Calculated properties

vdW-DF3-opt2 gives zircon-type ScVO<sub>4</sub> (-2.4% axial strain in the [001] direction) a V/N of 11.7 Å^3/atom. In experiments on unstrained ScVO4 (I41/amd), the volume is 11.72 Å³/atom (diffraction).
r²SCAN+SOC gives NaCu3ZrSe2S2 (Cmm2) a hole effective mass m<sub>h</sub>* harmonically averaged over directions of 0.818 m_e.
DFT-HSE06 gives Al4ZrGeS10 (Amm2, no. 38) (remark: doubtful: it includes the strain energy of another functional's geometry) an enthalpy of formation of -0.93 eV atom⁻¹.
DFT-PBEsol predicts that RePdO<sub>4</sub> (P2<sub>1</sub>/c) has a V/N of 10.9 Å^3/atom.
DFT-PBEsol predicts that La2RhIn4Si2 (I4/mmm) has a computed energy gap of 0.00 eV.
r²SCAN+rVV10 gives Sc4CoAg2Ga (R-3m) a V/N of 18.2 Å^3/atom.
DFT (LDA) gives V (Im-3m) (+2.25% uniaxial strain along [111]) a computed energy gap of 0.00 eV. In the lab, unstrained V (Im-3m) shows a band gap of 0 eV (a metal, no gap).
DFT-PBEsol gives Ti<sub>3</sub>Cu<sub>4</sub> (I4/mmm) a D(E) averaged from about 0.2 eV below to about 0.2 eV above E<sub>F</sub> of 0.546 states/eV per atom, a degree of spin polarisation around E<sub>F</sub> of 2.76 % and a maximum spin magnetic moment on a single atom of 0.256 μ_B. Measurements on it find an ordered moment of 0.17 μB (single crystal, for Ti, 5 K, single-crystal neutron diffraction).